First-principles data

G0W0 with spin-orbit coupling predicts that trigonal Hg$_{3}$TiS$_{2}$F$_{6}$ in P$\bar{3}$m1 has a computed band gap of 4.8 eV.
HSE predicts that tetragonal Ba$_{2}$InO$_{3}$F in P4/nmm has a computed band gap of 3.6 eV. In experiments on it, the band gap is 4.28 eV (powder, diffuse reflectance).
HSE gives Ca2Hf3Ta2O13 in P1 a computed band gap of 5.4 eV.
DD-r2SCANH with spin-orbit coupling predicts that hexagonal KAgTe in P6$_{3}$/mmc has a computed band gap of 1.6 eV.
HSE predicts that orthorhombic BaZrSe$_{3}$ in Pnma has a computed band gap of 1.4 eV.
HSE gives cubic BaF$_{2}$ a computed band gap of 8.8 eV. In the lab, BaF2 (Fm-3m) shows a band gap of 10.6 eV (probably a direct gap, at 298 K, by two-photon absorption).
HSE gives LaThI6 in I4/m a computed band gap of 0.8 eV.
HSE predicts that orthorhombic KVO$_{3}$ in Pnma has a computed band gap of 4.7 eV. Experimentally, KVO3 (Pbcm) has a band gap of 3.1 eV (powder, 295 K, diffuse reflectance).
HSE predicts that orthorhombic Cs$_{2}$PtS$_{2}$ in Immm has a computed band gap of 2.4 eV.
r2SCAN+rVV10 predicts that Li2PrSb2 in #129 (remark: 4f levels left out) has a computed band gap of 0.0 eV.
HSE gives CdPt(BO3)2 in R-3 a computed band gap of 4.1 eV.
r2SCAN+rVV10 gives RuReCl6 in P-31m a computed band gap of 0.5 eV.